ordered InSe0.5S0.5 (space group P-3m1) | MACE-MPA-0+D3(BJ) (machine-learned potential) | K0 33 GPa
ordered Hf0.5Zr0.5O2 (space group Pmmn), (100) surface, 7.1 Å film | HSE06@PBE | theoretical E_gap 5.40 eV
chalcopyrite zinc germanium diarsenide (space group I-42d) | r²SCAN | lattice parameter a 5.674 Å | unit-cell parameter c 11.21 Å | theoretical density 5.299 g/cm^3 | mean nearest-neighbour (NN) spacing 2.445 Å | average distance between As and its 4 nearest neighbours 2.447 Å; vs measured: a = 5.672, c = 11.153 Å (chalcopyrite, 298 K), density 5.32 g/cm³ (chalcopyrite)
B2NP (space group R3m), (11-20) surface, 7.3 Å film | HSE | electron affinity 4.40 eV
Hf2TiNbN4 (space group Pmmm), neutral O_i, 32-atom cell, from the pure elements | GGA-PBEsol | defect formation enthalpy ΔHf 0.20 eV
In2PSb (space group R-3m) | GGA-PBE | volume 24.8 Å^3/atom
thenardite (Na2SO4) (space group Fddd) | GGA-PBE | lattice parameter a 5.954 Å | unit cell dimension b 9.991 Å | unit-cell parameter c 12.52 Å; vs measured: a = 5.868, b = 9.829, c = 12.302 Å (diffraction, on the paper's own axes)
TiP-type HfAs (space group P63/mmc) | r²SCAN | DOS near EF (about ±0.2 eV) 0.271 states/eV per atom
ordered Cd0.5Zn0.5Te (space group R3m), (11-20) surface, 9.0 Å film | PET-MAD-S 1.6 (machine-learned potential) | surface energy σ 0.28 J/m²
HfTi2N3 (space group I4/mmm), neutral Ti_Hf, 30-atom cell | r²SCAN | DOS near EF (about ±0.4 eV) 0.394 states/eV per atom
zinc-blende CdS (space group F-43m) | PBEsol+D3(BJ) | theoretical largest gap near EF 1.025 eV | theoretical gap between the highest occupied and lowest unoccupied levels 1.025 eV; vs measured: band gap 2.5 eV (β, zincblende)
Y2GaAlN4 (space group Cm), (010) surface, 7.0 Å film | r²SCAN | electron affinity 1.80 eV